First-principles data

| Formula | Space group | Functional | Remark | Result | experiment |
|---|---|---|---|---|---|
| Y12Co6Zn | Im-3 | r2SCAN | - | bare plasma frequency ω_pl 1.65 eV; rms band velocity at the Fermi level 1.62 ×10⁵ m/s; resistivity–mean free path product (ρλ) 32.2 ×10⁻¹⁶ Ω m²; transport spin polarisation 8 % | - |
| Sr2Rh2Al | C2/c, no. 15 | r2SCAN | - | unscreened Drude plasma frequency ħω_p 3.20 eV; smallest eigenvalue of the unscreened plasma frequency tensor 2.96 eV; lowest plasmon energy 9.78 eV; solar absorptance α_s (opaque) 48 %; luminous transmittance T_lum for a 10 nm thin film 29 %; hyperbolic window width 0.00 eV | - |
| ScZr4S8 | R-3m, no. 166 | r2SCAN | - | interband part of Im ε(ω) at a photon energy of 3 eV 6.1; interband part of Im ε(ω) at a photon energy of 5 eV 6.4 | - |
| K5Li2EuF10 | Pnma, no. 62 | HSE06 | - | calculated band gap E_g 5.10 eV | - |
| Sc2Mn2Ge2C | C2/m, no. 12 | r2SCAN | - | product of resistivity and electron mean free path along the least favourable axis 86.3 ×10⁻¹⁶ Ω m² | - |
| Ba4MgU3O12 | C2/m, no. 12 | r2SCAN+U | - | opposite-spin valence band edge below the VBM 2.56 eV; energy of the other spin channel's band edge above the conduction band minimum 0.35 eV | - |
| C14H11NO2S | P-1, no. 2 | r2SCAN+rVV10 | - | occupation n_2p per N atom 3.4; occupied N 2p band centre relative to the VBM -3.64 eV; occupation n_3p per S atom 1.5; occupied S 3p band centre relative to the VBM -7.15 eV | - |
| Ca2YSn9 | P4/mmm | r2SCAN | - | L* value 92; redness (a*) -1; colour coordinate b* 4; CIE 1976 a,b chroma 5 | - |
| CaNiIO6 | P312, no. 149 | r2SCAN | - | occupation n_3d per Ni atom 8.1; occupied Ni 3d band centre relative to the VBM -2.67 eV; occupation n_5p per I atom 1.4; occupied I 5p band centre relative to the VBM -7.25 eV; occupation n_2p per O atom 5.0; occupied O 2p band centre relative to the VBM -3.62 eV | - |
| TaPt9Ga2 | P4/mmm, no. 123 | r2SCAN | - | occupation n_5d per Ta atom 3.7; barycentre of the filled part of the Ta 5d band referenced to the Fermi energy -4.30 eV; occupation n_5d per Pt atom 8.9; barycentre of the filled part of the Pt 5d band referenced to the Fermi energy -3.71 eV; occupation n_4s per Ga atom 1.3; barycentre of the filled part of the Ga 4s band referenced to the Fermi energy -7.00 eV | - |
| BaSrMg2 | P4/mmm | r2SCAN | - | bare plasma frequency ω_pl 3.53 eV; rms band velocity at the Fermi level 4.85 ×10⁵ m/s; resistivity–mean free path product (ρλ) 21.5 ×10⁻¹⁶ Ω m²; minimum plasma frequency 3.15 eV; ω_p,max 3.70 eV; product of bulk resistivity and mean free path (ρ_0λ) along the optimal axis 19.5 ×10⁻¹⁶ Ω m² | - |
| Li2CaTa2O7 | Cmcm, no. 63 | r2SCAN | - | electron effective mass m_e* along the c direction 0.34 m_e; electron effective mass along the b axis 0.41 m_e | - |
| C24H44Cu2O10 | P-1, no. 2 | HSE06 | - | calculated band gap E_g 4.12 eV | - |
| BaMg4Ag4 | I4/m, no. 87 | r2SCAN | - | bulk elastic modulus 43 GPa | - |
| TaCoNiPt | Pmmm | r2SCAN | - | mean atoms-in-molecules (AIM) charge on Ta 1.50 e; mean atoms-in-molecules (AIM) charge on Co -0.14 e; mean atoms-in-molecules (AIM) charge on Ni -0.20 e; mean atoms-in-molecules (AIM) charge on Pt -1.16 e | - |
| Ba2Zn2Sn | Cmmm, no. 65 | r2SCAN | - | EFG V_zz (Ba) 8.01 ×10²¹ V/m²; EFG asymmetry parameter η at the Ba site 0.29; Ba quadrupolar coupling magnitude 45.7 MHz; highest Ba NQR frequency 23.2 MHz; EFG V_zz (Zn) 5.74 ×10²¹ V/m²; EFG asymmetry parameter η at the Zn site 0.64 | - |
| SrCa2Ag4 | Immm, no. 71 | r2SCAN | - | unscreened Drude plasma frequency ħω_p 4.36 eV; smallest eigenvalue of the unscreened plasma frequency tensor 3.67 eV; lowest plasmon energy 4.24 eV; width of the transparent region above the plasmon frequency 0.00 eV; negative of the ratio of the real to the imaginary part of the permittivity at 633 nm 1.0; solar absorptance α_s (opaque) 30 % | - |
| LaNiO3 | Pm-3m | r2SCAN+U | metallic, and in good metals electrons carry most of the heat | B/G 1.71; speed of sound (longitudinal) 6.86 km/s; S-wave velocity V_S 3.93 km/s; v_m 4.37 km/s; Debye temperature T_D 580 K; κ_L,min 1.6 W m⁻¹ K⁻¹ | LaNiO3 (rhombohedral perovskite, R-3c): Debye temperature = 373 K (calorimetric, low-temperature specific heat) |
| Y5Cu2Sb | I4/mcm, no. 140 | r2SCAN | - | average volume per atom 25.3 A^3/atom | - |
| NbCoNi6 | C2/m, no. 12 | r2SCAN | - | ΔH_f -0.09 eV atom⁻¹ | - |
| RbLiPbBr4 | P21/m | HSE06 | - | calculated band gap E_g 4.31 eV | - |
| V12Pt3As | Pmmm, no. 47 | r2SCAN | - | EFG V_zz (As) 1.69 ×10²¹ V/m²; EFG asymmetry parameter η at the As site 0.91; As quadrupolar coupling magnitude 12.7 MHz; highest As NQR frequency 7.16 MHz | - |
| Sr2YAgCu2O7 | Ima2, no. 46 | HSE06 | - | calculated band gap E_g 0.00 eV | - |
| Ba2SiP4 | Pnma, no. 62 | r2SCAN+rVV10 | - | mean atoms-in-molecules (AIM) basin volume for Ba 27.4 Å³; mean atoms-in-molecules (AIM) basin volume for Si 8.9 Å³; mean atoms-in-molecules (AIM) basin volume for P 29.5 Å³ | - |